First-principles data

Sr2Ag3In (Cm) by vdW-DF2 => V/N 30 A^3/atom
SiP (R3m) by LDA => V/N 19 A^3/atom; vs measured: SiP (Cmc21): volume 20.64 Å³/atom (293 K, diffraction)
Mg2STe (P3m1), at 4 GPa by LDA => V/N 25 A^3/atom
Co4CuAgAl2 (Cmmm), +1.5% biaxial strain in the (001) plane by PET-OMat-S (machine-learned potential) => V/N 13 A^3/atom
GaAl2BP4 (P3m1), +1% biaxial strain in the (0001) plane by r2SCAN => V/N 19 A^3/atom
Mg6NiPtPd4 (I4/mmm), +0.8% uniaxial strain along [001] by PBEsol => V/N 15 A^3/atom
Au2ZnSiSe2S2 (C2) by PBEsol => V/N 21 A^3/atom
MgHg3RhNi (C2/m) by HISS => V/N 20 A^3/atom
InGa3BP5 (R3m) by GFN1-xTB (tight binding) => V/N 21 A^3/atom
LaGaSiN (P4/nmm) by optB88-vdW => V/N 18 A^3/atom
Ca8N2Sb2TeSe (Amm2) by MACE-MPA-0 (machine-learned potential) => V/N 26 A^3/atom
Ga2SeS (Pmn21) by PET-MAD-S 1.6 (machine-learned potential) => V/N 25 A^3/atom
InGa3P4 (Pm), at 1.5 GPa by PBEsol => V/N 21 A^3/atom
B4PAs2Sb (R3m) by HSE06 => V/N 14 A^3/atom
cadmium(II) telluride (P42/mnm) by PBEsol+D3 => V/N 35 A^3/atom; vs measured: CdTe (F-43m): volume 34.01 Å³/atom (diffraction)
L12 Pd3Cu by PET-OMat-S (machine-learned potential) => V/N 15 A^3/atom
iridium dinitride (P21/c), +0.75% uniaxial strain along [100] by PET-OMat-S (machine-learned potential) => V/N 9 A^3/atom
TiMo (Cmme) by PBEsol => V/N 16 A^3/atom
MgBeZn2Te4 (R3m), -2.4% biaxial strain in the (10-10) plane by MACE-MPA-0 (machine-learned potential) => V/N 28 A^3/atom
BaSrCa2N8 (P2) by PBEsol => V/N 14 A^3/atom
Cr3Ir (Pm-3n) by PBEsol => V/N 12 A^3/atom; vs measured: volume 12.85 Å³/atom (diffraction)
TiNb2CN2 (I4mm) by r2SCAN+SOC => V/N 11 A^3/atom
Al6Si5 (R-3c) by r2SCAN => V/N 19 A^3/atom
V6Mo3ZnRu2 (Immm) by MACE-MPA-0 (machine-learned potential) => V/N 14 A^3/atom